DFT results

[r2SCAN+U+rVV10] potassium manganese bromide (K2MnBr4) in P21/m: calculated lowest direct bandgap = 4.25 eV
[DFT-HSE06] Ta-Co-Ru-Sn compound TaCoRuSn in F-43m: calculated lowest direct bandgap = 1.80 eV
[DFT-HSE06] PbTeF6 in P21/c: calculated lowest direct bandgap = 6.08 eV, calculated E_g^SOC = 5.57 eV, calculated lowest direct energy gap with spin–orbit effects = 5.58 eV
[DFT-HSE06] AcSAt in R-3m: calculated lowest direct bandgap = 3.96 eV, calculated E_g^SOC = 3.10 eV, calculated lowest direct energy gap with spin–orbit effects = 3.42 eV
[DFT-HSE06] HgCl2·H2O in Cmc21: calculated lowest direct bandgap = 3.27 eV, calculated E_g^SOC = 3.10 eV, calculated lowest direct energy gap with spin–orbit effects = 3.24 eV
[DFT-HSE06] thallium plutonium vanadium sulfide (Tl3Pu2VS6) in C2/m: calculated lowest direct bandgap = 1.33 eV
[DFT-r2SCAN] sodium chromium hydride (Na3Cr2H9) in P-3m1: calculated lowest direct bandgap = 3.37 eV
[r2SCAN+U+rVV10] radium vanadium bromide (Ra2VBr6) in P21/c: calculated lowest direct bandgap = 3.27 eV, calculated E_g^SOC = 3.27 eV
[DFT-HSE06] sphalerite ZnTe: calculated lowest direct bandgap = 2.32 eV, calculated E_g^SOC = 2.01 eV, calculated lowest direct energy gap with spin–orbit effects = 2.01 eV; vs observed: band gap = 2.26 eV, band gap = 2.2 eV (cubic, 298 K)
[r2SCAN+rVV10] C22H32NiO4P2S4 in P-1: calculated lowest direct bandgap = 1.75 eV
[r2SCAN+rVV10] C8H9Cl2NO4 in P-1: calculated lowest direct bandgap = 1.53 eV
[r2SCAN+rVV10] C7H5MgNO5 in P21/c: calculated lowest direct bandgap = 3.37 eV
[GW (G0W0 from r2SCAN)] strontium platinum oxide (Sr2Pt3O8) in R-3m: calculated lowest direct bandgap = 2.76 eV, quasiparticle residue at the top of the valence band = 0.75, quasiparticle weight at the conduction band minimum = 0.76, calculated E_g^SOC = 2.66 eV, calculated lowest direct energy gap with spin–orbit effects = 2.83 eV
[DFT-HSE06] brownmillerite-type Sr2In2O5: calculated lowest direct bandgap = 2.30 eV, calculated E_g^SOC = 2.30 eV
[r2SCAN+U+rVV10] C3H7NNiO7 in P212121: calculated lowest direct bandgap = 4.56 eV
[DFT-HSE06] rubidium chromium vanadium iodide (RbCrVI6) in P312: calculated lowest direct bandgap = 1.64 eV, calculated E_g^SOC = 1.59 eV